DFT results

Ta₂Al₃C₄ (space group No. 194); r²SCAN; volume 11.1 Å³/atom
Ba₂TiSnO₆ (space group No. 225); GGA-PBE; volume 13.8 Å³/atom
Fe₂CoPdB₂ (space group No. 8); SevenNet-0 (machine-learned potential); volume 9.9 Å³/atom
FePt₂Ni (space group No. 10); GGA-PBEsol; volume 13.3 Å³/atom
NbTi2MoS8 (space group P-6m2); DFT-LDA; volume 17.6 Å³/atom
TiW (space group P21/m), +0.5% biaxial strain in the (001) plane; EAM (force field); volume 17.0 Å³/atom
Re₂O₄Cl₅ (space group No. 1), +0.75% biaxial strain in the (001) plane; rev-vdW-DF2 (remark: doubtful: the cell isn't fully relaxed); volume 22.0 Å³/atom; vs experiment: unstrained Re2O4Cl5 (P1): volume = 22.82 Å³/atom (diffraction)
Bi₂InGaO₆ (space group No. 187); rSCAN; volume 14.3 Å³/atom
CrTiWN₃ (space group No. 164); GGA-PBEsol; volume 9.3 Å³/atom
Si₂GeO₆ (space group No. 21), +2% biaxial strain in the (010) plane; GGA-PBEsol; volume 14.8 Å³/atom
Cr₂HF (space group No. 115); GGA-PBE (remark: not the ground state); volume 10.7 Å³/atom
Cu₄InGa₃O₈ (space group No. 164), +3% biaxial strain in the (0001) plane; SevenNet-l3i5 (machine-learned potential); volume 12.6 Å³/atom
MoW₃ (space group No. 225), -2% biaxial strain in the (001) plane; optB88-vdW; volume 15.6 Å³/atom
CaTe₂ (space group No. 205); GGA-PBE; volume 36.6 Å³/atom
EuSc₂PtSi₃ (space group No. 62); PBE+U; volume 19.0 Å³/atom
cinnabar mercuric telluride (space group No. 152); BLYP; volume 36.0 Å³/atom; vs experiment: HgTe (F-43m): volume = 33.50 Å³/atom (diffraction)
CrVHfN₃ (space group No. 107); MACE-MPA-0 (machine-learned potential); volume 10.1 Å³/atom
Ca₂In₂O₅ (space group No. 46), -0.5% biaxial strain in the (001) plane; GGA-PBE; volume 14.5 Å³/atom
Ta6CN2 (space group P312), +1.2% uniaxial strain along [0001]; DFT-LDA; volume 13.1 Å³/atom
In4Sb3As (space group P-43m); GGA-PBE; volume 34.7 Å³/atom
SnZnO2 (space group P21/m); PBEsol+D3(BJ); volume 14.4 Å³/atom
Ta₄NbMo₃C₄ (space group No. 6); r²SCAN; volume 13.4 Å³/atom
SiS2 (space group P63/mmc); GGA-PBE; volume 39.2 Å³/atom; vs experiment: SiS2 (I-42d): volume = 21.34 Å³/atom (diffraction)
titanium(IV) sulfide (space group No. 164), -1.5% biaxial strain in the (0001) plane; DFT-LDA; volume 17.0 Å³/atom; vs experiment: unstrained TiS2 (P-3m1): volume = 19.14 Å³/atom (diffraction)
cubic PTO, at 5 GPa; PET-OMat-S+D3(BJ) (machine-learned potential); volume 11.9 Å³/atom; vs experiment: PbTiO3 (P4mm) at ambient pressure: volume = 12.68 Å³/atom (298 K, diffraction)
Sr₂GeMnO₆ (space group No. 164); GGA-PBEsol (remark: not the ground state); volume 12.4 Å³/atom
Hf₂Ti₂VN₅ (space group No. 12), +1% biaxial strain in the (001) plane; MACE-MPA-0 (machine-learned potential); volume 10.5 Å³/atom
Hf₃SiO₈ (space group No. 10), at 12 GPa; SevenNet-0 (machine-learned potential); volume 10.9 Å³/atom
ScBiMn₂O₆ (space group No. 146), +1.2% uniaxial strain along [0001]; MACE-MPA-0 (machine-learned potential); volume 12.4 Å³/atom
Ti₃MoN₂ (space group No. 44), -0.75% uniaxial strain along [010]; GGA-PBEsol; volume 12.1 Å³/atom
marcasite-type ruthenium diantimonide, +2% biaxial strain in the (001) plane; GGA-PBEsol; volume 21.6 Å³/atom; vs experiment: unstrained RuSb2 (Pnnm): volume = 21.05 Å³/atom (diffraction)
kappa-phase Hf₉W₄Ni; GGA-PBE; volume 19.8 Å³/atom